Task: estimate the DFT-r2SCAN result for NiZrGeAs [P4/nmm].
Answer: calculated VBM–CBM gap 0.00 eV

Task: estimate the DFT-PBEsol result for trigonal LaIrCoO$_6$ [No. 149] (at 4 GPa).
Answer: atomic volume 12.2 Å³/atom

Task: estimate the TASK result for NbS2 [R3m].
Answer: mean density of states in a window of roughly ±0.2 eV centred on E$_F$ 0.652 states/eV per atom

Task: estimate the BLYP+D3 result for monoclinic C$_3$H$_9$ClSi [No. 11].
Answer: CBM effective mass 0.57 m_0

Q: What does DFT-r2SCAN give for rhombohedral Mg$_3$IrO$_6$ [No. 148] (+2% biaxial strain in the (0001) plane, other dimensions held)?
A: The mean density of states in a window of roughly ±0.4 eV centred on E$_F$ is 0.635 states/eV per atom, the energy difference ΔE with respect to the unstrained lattice is 8.592 meV atom⁻¹ and the average in-plane normal stress (+ tensile, − compressive) is 6.512 GPa.

As measured, unstrained HfO2 (P21/c) has a volume of 11.53 Å³/atom (diffraction).
Q: What does DFT-HSE06 give for orthorhombic HfO$_2$ (hafnium oxide) [No. 60] (-1.5% uniaxial strain along [001])?
A: The atomic volume is 12.0 Å³/atom.

Q: What does DFT-PBEsol give for tetragonal La$_6$Sn$_3$O$_2$ [No. 139] (+2.4% biaxial strain in the (001) plane)?
A: The mean density of states in a window of roughly ±0.4 eV centred on E$_F$ is 0.590 states/eV per atom, the energy difference ΔE with respect to the unstrained lattice is 11.77 meV atom⁻¹ and the average in-plane normal stress (+ tensile, − compressive) is 2.682 GPa.

Task: estimate the TM result for tetragonal RuFe$_8$ [No. 139].
Answer: magnetization M 0.96 μB per atom

Experiment gives unstrained MnB2 (P6/mmm) a bulk modulus of 169.9 GPa (powder, X-ray diffraction in a diamond anvil cell).
Q: What does DFT-PBEsol give for hexagonal MnB$_2$ (manganese diboride) [No. 191] (on the lattice of NbB2)?
A: The bulk modulus B is 46 GPa.

Task: estimate the WC result for rhombohedral W$_5$Al$_2$C$_3$ [No. 166].
Answer: calculated VBM–CBM gap 0.00 eV

Task: estimate the GLLB-SC result for orthorhombic B$_3$P$_2$As [No. 25] (at 8 GPa).
Answer: calculated VBM–CBM gap 1.55 eV

Q: What does rigid-ion Morse (force field) give for trigonal ZrGeSi$_2$O$_8$ [No. 143] (remark: without LO-TO splitting)?
A: The highest Γ-point phonon frequency is 1077 cm⁻¹.

Task: estimate the SevenNet-0 (machine-learned potential) result for monoclinic Rb$_2$MgZn$_2$S$_4$ [No. 12].
Answer: G$_{Hill}$ 15.26 GPa, Hill Young's modulus E$_H$ 39.17 GPa, isotropic Poisson ratio (VRH) 0.283, longitudinal sound velocity v$_l$ (polycrystalline) 3.831 km s⁻¹, speed of sound (shear waves, polycrystal) 2.107 km s⁻¹ and Debye temperature from elastic constants 241.2 K

Q: What does DFT-PBEsol give for InGaAl₂P₂SbAs [#8] (-2% isotropic strain within the (010) plane)?
A: The atomic volume is 23.5 Å³/atom.

Task: estimate the PET-OMat-S (machine-learned potential) result for trigonal CoAu$_2$CuSn$_4$ [No. 156].
Answer: atomic volume 20.7 Å³/atom

Task: estimate the DFT-r2SCAN result for orthorhombic Cu$_5$CoPd$_3$Pt [No. 25].
Answer: atomic volume 13.0 Å³/atom